{"compound": "SnGeSeTe", "space_group": "R3m", "method": "r2SCAN meta-GGA", "conduction-band effective mass [m_0]": 0.23}
{"compound": "SnPbS₄", "space_group": "I4̄", "method": "DFT (PBEsol)", "hole effective mass (harmonic mean over directions) [m_0]": 0.423}
{"compound": "Mn₂HfTiO₆", "space_group": "R3", "method": "DFT (PBEsol)", "volume per atom [Å³ per atom]": 11}
{"compound": "alpha-MoB₂", "system": "under +1.5% shear between [0001] and [112̄0]", "method": "WC", "electronic density of states near the Fermi level (within about 0.2 eV) [states/eV per atom]": 0.496, "average electron speed at the Fermi level [10⁵ m/s]": 6.385}
{"compound": "HfTiZr₂O₈", "space_group": "P1̄", "system": "-1.5% equibiaxial strain in (001)", "method": "r2SCAN meta-GGA", "strain energy per atom [meV/atom]": 6.612, "mean in-plane normal stress in the tension-positive convention [GPa]": -5.645}
{"compound": "TiO₂", "space_group": "Fd3̄m", "system": "-2.25% equibiaxial strain in (110)", "method": "PET-OMAD-S (machine-learned potential)", "volume per atom [Å³ per atom]": 24, "lab value": "unstrained TiO2 (P42/mnm): volume = 10.38 Å³/atom (diffraction)"}
{"compound": "AlBNAs", "space_group": "P6̄m2", "system": "constrained to the AlBNP lattice", "method": "r2SCAN+D3(BJ)", "average nearest-neighbor distance [Å]": 1.819, "mean bond length between the As site and its 3 nearest neighbours [Å]": 1.819}
{"compound": "WSe₂", "system": "sheet", "method": "DFT (PBEsol)", "valence band maximum below the vacuum level [eV]": 5.1}
{"compound": "Zr₂GeSiS₂", "space_group": "P4̄m2", "method": "LAK", "volume per atom [Å³ per atom]": 18}
{"compound": "Sn₆Pb₂SSe₅Te₂", "space_group": "Pm", "method": "PET-OMat-S (machine-learned potential)", "volume per atom [Å³ per atom]": 30}
{"compound": "CoCu₃", "space_group": "Cmmm", "method": "DFT (PBEsol)", "polycrystalline longitudinal elastic wave velocity vl [km s⁻¹]": 5.415, "polycrystalline shear wave velocity [km s⁻¹]": 2.745, "Debye temperature derived from elastic moduli [K]": 411.0}
{"compound": "WRuO4", "space_group": "P-421m", "method": "r2SCAN meta-GGA", "volume per atom [Å³ per atom]": 11}
{"compound": "MgSiP2", "space_group": "R-3m", "method": "DFT (PBEsol)", "electronic density of states near the Fermi level (within about 0.2 eV) [states/eV per atom]": 0.378, "average electron speed at the Fermi level [10⁵ m/s]": 5.795}
{"compound": "Sc₂InGaSe₆", "space_group": "R3", "method": "PW91", "remark": "doubtful: it includes the strain energy of another functional's geometry", "enthalpy of formation [eV atom⁻¹]": -1.0}
{"compound": "Cr₈Mn₁₅B₆", "space_group": "Fm3̄m", "method": "DFT (PBE)", "largest atomic spin magnetic moment [μ_B]": 2.500}
{"compound": "LaLuAl2O6", "space_group": "R32", "system": "-1.2% biaxial strain in the (0001) plane", "method": "HSE06@PBE", "remark": "doubtful: the result may have an error that comes from the set-up or the analysis", "theoretical bandgap [eV]": 7.2}
{"compound": "In₂Ga₂P₃As", "space_group": "Cm", "method": "DFT (PBEsol)", "min. optical phonon freq. at Γ (imag. as negative) [cm⁻¹]": 49.45}
{"compound": "Ti₄HgPbC₂", "space_group": "P6̄m2", "system": "+1% biaxial strain in (112̄0), no Poisson relaxation", "method": "DFT (PBEsol)", "electronic density of states near the Fermi level (within about 0.2 eV) [states/eV per atom]": 0.420, "strain energy per atom [meV/atom]": 3.018, "mean in-plane normal stress in the tension-positive convention [GPa]": 3.173}
{"compound": "MnTe", "space_group": "P63/mmc", "system": "+0.5% biaxial strain in the (11-20) plane", "method": "DFT (PBEsol)", "remark": "doubtful", "electronic density of states near the Fermi level (within about 0.2 eV) [states/eV per atom]": 0.387}
{"compound": "Cs₂RbTaSe₈", "space_group": "I4̄2m", "method": "DFT-LDA", "remark": "without LO-TO splitting", "highest phonon wavenumber at q = 0 (without LO–TO splitting) [cm⁻¹]": 292}
{"compound": "Bi₄Mn₃FeO₁₂", "space_group": "R3", "method": "r2SCAN meta-GGA", "total magnetic moment per atom [μ_B/atom]": 0.3}
{"compound": "defect chalcopyrite HgAl₂Se₄", "system": "+3% biaxial strain in (110), no Poisson relaxation", "method": "DFT (PBEsol)", "remark": "doubtful", "⟨ε∞⟩": 7.281, "direction-averaged n(0)": 2.698}
{"compound": "hcp In", "space_group": "P63/mmc", "method": "RPBE", "volume per atom [Å³ per atom]": 29, "lab value": "In (I4/mmm): volume = 26.02 Å³/atom (diffraction)"}
{"compound": "TaVS₅", "space_group": "I4mm", "system": "P = 2 GPa", "method": "DFT (PBE)", "electronic density of states near the Fermi level (within about 0.2 eV) [states/eV per atom]": 0.547}